Calculated properties

Compound, Space group, Case, measured, Theory, Remark, Result
Sc₄Co₂NiZn, #166, "[1-100] axis strained by +4.5%, remaining dimensions unchanged", -, r²SCAN, -, electronic DOS in a window of about ±0.2 eV centered on the Fermi energy 0.689 states/eV per atom; uniaxial normal stress (compression negative) 7.026 GPa
TiMo₂S₂Se₄, #156, -, -, r2SCAN+rVV10, -, electronic DOS in a window of about ±0.2 eV centered on the Fermi energy 0.264 states/eV per atom
Pt₅CuP, #123, "[100] axis strained by +2.4%, remaining dimensions unchanged", -, PET-MAD-S 1.6 (machine-learned potential), -, strain energy 7.332 meV/atom; uniaxial normal stress (compression negative) 6.431 GPa
CTe₂, #64, -, -, HSE06+D3, -, computed bandgap energy 1.49 eV
rutile MgF2, P42/mnm, -1% biaxial strain in the (001) plane, unstrained MgF2 (P42/mnm): highest zone-centre phonon 515 cm⁻¹ (polarized Raman scattering at room temperature), GGA-PBEsol, without LO-TO splitting, highest-frequency Γ mode without LO–TO splitting 520 cm-1
Sn₂PbSi₅, #35, -, -, GFN1-xTB (tight binding), without LO-TO splitting, highest-frequency Γ mode without LO–TO splitting 437 cm-1
ScVTa₂O₈, #3, -, -, r²SCAN, -, cell volume per atom 11.4 Å³/atom
PtAg₃, #194, starting from the Cmcm structure, -, HSE12+SOC, -, cell volume per atom 18.6 Å³/atom